Computed values

ZrSnS₂Se₂ [Cm, No. 8] by vdW-DF => calculated band-gap energy 0.00 eV
ScIn₃S₆ [R32, No. 155], R32 ordered phase, 50% dissimilar pairs by TM (remark: doubtful: it includes the strain energy of another functional's geometry) => formation energy -0.99 eV/atom
Mo₄Ru₆CoNi [Cm, No. 8], uniaxial strain ε = -0.75% along [001] by HSE06 => calculated band-gap energy 0.00 eV
KNbS₃ [Amm2, No. 38] by PBEsol => formation energy -1.02 eV/atom
Ti₂Cu₃ [I4/mmm, No. 139], ε_biax = -0.5% in the (001) plane by optB88-vdW => magnetic moment per atom 0.17 Bohr magnetons per atom
Mg₂RhAl₃ [R3̄m, No. 166], pressurized to 20 GPa by HSE06 => mean density of states in a window of roughly ±0.2 eV centred on E_F 0.244 states/eV per atom
Ga₃B₃N₄As₂ [Amm2, No. 38] by SCAN+rVV10 => formation energy -0.02 eV/atom
Zr₂CoNiSi₂ [C2/m, No. 12], uniaxial strain ε = -1.5% along [100] by r2SCAN => distance from cobalt to the furthest atom in its first coordination sphere 2.546 Å, avg. transverse strain ε_T 0.334 %
Sc₂VAsO₈ [I4̄, No. 82], uniaxially strained by +2% along [001], zero transverse strain by HSE06 => calculated band-gap energy 4.29 eV
Cu₂CdTiSe₂Te₂ [Fmm2, No. 42] by PBEsol => average volume per atom 25.2 A^3/atom
BaSrCuAsO [Pm], Pm order with 64% unlike pairs by r2SCAN (remark: doubtful: a label or description may not fit the structure that was computed) => energy difference ΔE with respect to the Pm arrangement having 57% dissimilar-atom pairs 6.427 meV/atom
GaInO₃ [R3m, No. 160] by r2SCAN => average volume per atom 12.2 A^3/atom [experiment: GaInO3 (P63/mmc): volume 11.42 Å³/atom (diffraction)]
Li₂Se₂SbPS₂ [Pm, No. 6] by PBEsol => calculated band-gap energy 0.00 eV
KScSeTe [R3m, No. 160] by r2SCAN => electron effective mass 0.69 m0
ordered SnS₀.₅Te₀.₅ [P4/mmm, No. 123] by SCAN+rVV10 => energy relative to the Amm2 phase 45.32 meV/atom
C6H8N2O2 [P21/c], at 1.5 GPa by HSE06+D3 => distance from carbon to the furthest atom in its first coordination sphere 1.472 Å, relative volume change -8.321 %
ErTiSi [P4/nmm] by PBEsol => maximum spin magnetic moment on a single atom 2.571 μ_B [experiment: ordered moment 8.4 μB (for Er, 2 K, neutron powder diffraction)]
Ti₅Rh₄Al [P4/mmm, No. 123], lattice fixed to that of Ti₅Mo₄Al by r2SCAN+rVV10 => calculated band-gap energy 0.00 eV
FeCl₂F₆ [R3̄, No. 148], pressurized to 3 GPa by rev-vdW-DF2 => average volume per atom 13.3 A^3/atom
ZrTi6C2N5 [Cm] by r2SCAN => unit cell dimension a 9.682 Å, lattice parameter b 4.315 Å, cell length c 6.867 Å, crystal density 5.526 g/cc, nearest-neighbor distance averaged over all atoms 2.105 Å, conventional unit cell angle β 98.23 degrees
W₂S [C2/m, No. 12] by r2SCAN => average volume per atom 16.9 A^3/atom
Al₆Ge₅ [R3̄c, No. 167] by MACE-MPA-0 (machine-learned potential) => elastic stiffness coefficient c44 18.13 GPa, ν_VRH 0.359, longitudinal acoustic velocity (polycrystalline average) 5.147 km s⁻¹, v_t (polycrystal) 2.415 km s⁻¹, Debye characteristic temperature from elastic data 294.7 K
Mo₃Co₄Sn₂ [P3̄m1, No. 164] by r2SCAN (remark: doubtful: it includes the strain energy of another functional's geometry) => formation energy 0.16 eV/atom
MgZrIrCo [P-43m] by LDA (remark: doubtful: it includes the strain energy of another functional's geometry) => total energy with respect to the F4̄3m-ordered phase 52.39 meV/atom